Calculated properties

Calculations on Sc2MnS4 (C2/m) with r²SCAN+rVV10 yield a calculated widest DOS gap near the Fermi level EF of 1.285 eV and a calculated HOMO-LUMO energy gap ΔEHL of 1.285 eV.

As measured, undoped SrGa2O4 (phase not stated) has an optical gap of 4.7 eV (optical absorption). Calculations on the point defect N_O (site 1 of 3) in orthorhombic strontium gallate (SrGa2O4) (Ama2, no. 40) (1 in 24) with DD-RSH-CAM (remark: doubtful) yield a calculated widest DOS gap near the Fermi level EF of 4.885 eV.

Calculations on K2AgCoH6 (P-3m1) with MS-PBEl yield a calculated widest DOS gap near the Fermi level EF of 2.459 eV and a calculated HOMO-LUMO energy gap ΔEHL of 2.459 eV.

Calculations on Zr substituting for Sc in Mg2ScTaO6 (R3) (1 in 4) with r2SCAN meta-GGA yield a calculated widest DOS gap near the Fermi level EF of 4.746 eV and a calculated HOMO-LUMO energy gap ΔEHL of 0.000 eV.

With CAM-B3LYP, we obtain for monoclinic In2Ga2Al3As7 (Cm, no. 8) a calculated widest DOS gap near the Fermi level EF of 4.076 eV and a calculated HOMO-LUMO energy gap ΔEHL of 4.076 eV.

With HSE06 hybrid DFT, we obtain for the point defect Ge_As^{0} in monoclinic Fr2GeAs2 (C2/c, no. 15) (30-atom cell) a calculated widest DOS gap near the Fermi level EF of 0.926 eV, a calculated HOMO-LUMO energy gap ΔEHL of 0.926 eV, a net spin magnetization integrated over the cell of 1 μB and a largest atomic spin magnetic moment of 0.285 μB.

Experiment gives ZnTe (F-43m) a band gap of 2.39 eV (2 K). Calculations on ZnTe (F-43m) with Hartree-Fock yield a calculated widest DOS gap near the Fermi level EF of 8.423 eV and a calculated HOMO-LUMO energy gap ΔEHL of 8.423 eV.

Calculations on triclinic Rb9BaCu2Sb4 (P1, no. 1) (middle pair) with HSE12 (remark: doubtful: the moment doesn't fit the electron count, so bands are partly filled on this k-mesh) yield a calculated widest DOS gap near the Fermi level EF of 1.036 eV, a calculated HOMO-LUMO energy gap ΔEHL of 0.000 eV, a net spin magnetization integrated over the cell of 1.001 μB and a largest atomic spin magnetic moment of 0.138 μB.

With HISS, we obtain for monoclinic SnSe5 (C2/m, no. 12) a calculated widest DOS gap near the Fermi level EF of 1.081 eV and a calculated HOMO-LUMO energy gap ΔEHL of 1.081 eV.

With HSE06 hybrid DFT, we obtain for triclinic InGa6AlSb8 (P1, no. 1) a calculated widest DOS gap near the Fermi level EF of 0.684 eV and a calculated HOMO-LUMO energy gap ΔEHL of 0.684 eV.

Calculations on a neutral S vacancy (site 2 of 4) in HgZn4S4Se (Cm) (30-atom cell) with r2SCAN meta-GGA yield a calculated widest DOS gap near the Fermi level EF of 1.235 eV and a calculated HOMO-LUMO energy gap ΔEHL of 1.235 eV.

Calculations on the point defect Ir_Y in triclinic Y2C3N6 (P-1, no. 2) (1 in 6) with HSE06 hybrid DFT yield a calculated widest DOS gap near the Fermi level EF of 2.578 eV and a calculated HOMO-LUMO energy gap ΔEHL of 2.578 eV.

When undoped MgSiO3 (enstatite, Pbca) is measured, the band gap is 8.8 eV (300 K, normal-incidence specular reflectance). With HSE06 hybrid DFT, we obtain for the point defect Na_Mg in bridgmanite (magnesium metasilicate) (Pnma, no. 62) (1 in 8) a calculated widest DOS gap near the Fermi level EF of 6.442 eV, a calculated HOMO-LUMO energy gap ΔEHL of 1.222 eV, a net spin magnetization integrated over the cell of 1 μB and a largest atomic spin magnetic moment of 0.578 μB.

Calculations on the point defect v_O^{0} (site 3 of 4) in triclinic MgMnVP2O8F2 (P-1, no. 2) (30-atom cell) with HSE06 hybrid DFT (remark: doubtful) yield a calculated widest DOS gap near the Fermi level EF of 0.652 eV.

With DFT-LDA, we obtain for orthorhombic BiSF (Pnma, no. 62) a calculated widest DOS gap near the Fermi level EF of 1.735 eV and a calculated HOMO-LUMO energy gap ΔEHL of 1.735 eV.

Calculations on triclinic MnHgC4N4S4 (P1, no. 1) with HSE06 hybrid DFT yield a calculated widest DOS gap near the Fermi level EF of 3.381 eV, a calculated HOMO-LUMO energy gap ΔEHL of 3.381 eV and a largest atomic spin magnetic moment of 4.476 μB.

With DD-r²SCANH, we obtain for the point defect Ba_K (site 2 of 2) in orthorhombic K2Li4AsSb (Pmm2, no. 25) (1 in 8) a calculated widest DOS gap near the Fermi level EF of 0.956 eV, a calculated HOMO-LUMO energy gap ΔEHL of 0.472 eV, a net spin magnetization integrated over the cell of 1 μB and a largest atomic spin magnetic moment of 0.188 μB.

With DD-PBE0, we obtain for S substituting for O (site 1 of 2) in ScGe2TaO8 (I-4m2) (1 in 32) a calculated widest DOS gap near the Fermi level EF of 4.942 eV and a calculated HOMO-LUMO energy gap ΔEHL of 4.942 eV.

With HSE06 hybrid DFT, we obtain for CsLaCdTe3 (Cmcm) a calculated widest DOS gap near the Fermi level EF of 2.503 eV and a calculated HOMO-LUMO energy gap ΔEHL of 2.503 eV.

With HSE06 hybrid DFT, we obtain for the point defect Ba_i^{0} in trigonal BaCaAu2As2 (P-3m1, no. 164) (24-atom cell) (remark: doubtful: a label or description may not fit the structure that was computed) a calculated widest DOS gap near the Fermi level EF of 0.521 eV and a calculated HOMO-LUMO energy gap ΔEHL of 0.521 eV.

Calculations on monoclinic In4Ga4P7As (Cm, no. 8) with optB88-vdW yield a calculated widest DOS gap near the Fermi level EF of 0.586 eV and a calculated HOMO-LUMO energy gap ΔEHL of 0.586 eV.

Calculations on the point defect Mn_i^{0} in tetragonal Rb2MgMnF6 (P4/mmm, no. 123) (30-atom cell) with HSE06 hybrid DFT (remark: not the ground state; doubtful) yield a calculated widest DOS gap near the Fermi level EF of 1.411 eV.

With GAM, we obtain for the point defect As_P (7-fold site) in hexagonal Na6WP4 (P6_3mc, no. 186) (1 in 16) a calculated widest DOS gap near the Fermi level EF of 1.325 eV and a calculated HOMO-LUMO energy gap ΔEHL of 1.325 eV.

Calculations on the point defect P_S (site 1 of 5) in a sheet of TiSn4S5Se5 (1 in 10) with HSE03 yield a calculated widest DOS gap near the Fermi level EF of 0.557 eV and a calculated HOMO-LUMO energy gap ΔEHL of 0.000 eV.

With HSE06 hybrid DFT, we obtain for In substituting for Fe in FeZrBr6 (C2/m) (1 in 4) a calculated widest DOS gap near the Fermi level EF of 2.810 eV, a calculated HOMO-LUMO energy gap ΔEHL of 0.274 eV, a net spin magnetization integrated over the cell of 5 μB and a largest atomic spin magnetic moment of 3.717 μB.

Calculations on the point defect In_i^{0} in monoclinic In2GaAl3P6 (Pm, no. 6) (24-atom cell) with DFT (PBEsol) yield a calculated widest DOS gap near the Fermi level EF of 0.387 eV and a calculated HOMO-LUMO energy gap ΔEHL of 0.000 eV.

With rVV10, we obtain for tetragonal zirconium germanate (ZrGeO4) (I4_1/a, no. 88) a calculated widest DOS gap near the Fermi level EF of 3.957 eV and a calculated HOMO-LUMO energy gap ΔEHL of 3.957 eV.

Experimentally, undoped CuGaSe2 (chalcopyrite, I-42d) has a band gap of 1.7 eV (298 K). Calculations on the point defect Ti_Ga in chalcopyrite copper gallium diselenide (I-42d, no. 122) (1 in 8) with DFT (PBEsol) (remark: doubtful) yield a calculated widest DOS gap near the Fermi level EF of 0.332 eV.

With HSE06 hybrid DFT, we obtain for a neutral Y vacancy in YMnGeO5 (P-1) (32-atom cell) a calculated widest DOS gap near the Fermi level EF of 0.861 eV, a calculated HOMO-LUMO energy gap ΔEHL of 0.844 eV, a net spin magnetization integrated over the cell of 1 μB and a largest atomic spin magnetic moment of 3.370 μB.

With HSE06+D3(BJ), we obtain for As substituting for Te in NbTeBr3 (P2/c) (1 in 8) a calculated widest DOS gap near the Fermi level EF of 0.924 eV, a calculated HOMO-LUMO energy gap ΔEHL of 0.924 eV, a net spin magnetization integrated over the cell of 1 μB and a largest atomic spin magnetic moment of 0.370 μB.

Calculations on rhombohedral Sr4AuN2I (R-3m, no. 166) with HSE06 hybrid DFT yield a calculated widest DOS gap near the Fermi level EF of 1.505 eV and a calculated HOMO-LUMO energy gap ΔEHL of 1.505 eV.

With r2SCAN meta-GGA, we obtain for the point defect Te_S (next to 2 S) in monoclinic KTlS3 (Cc, no. 9) (1 in 18) a calculated widest DOS gap near the Fermi level EF of 1.109 eV and a calculated HOMO-LUMO energy gap ΔEHL of 1.109 eV.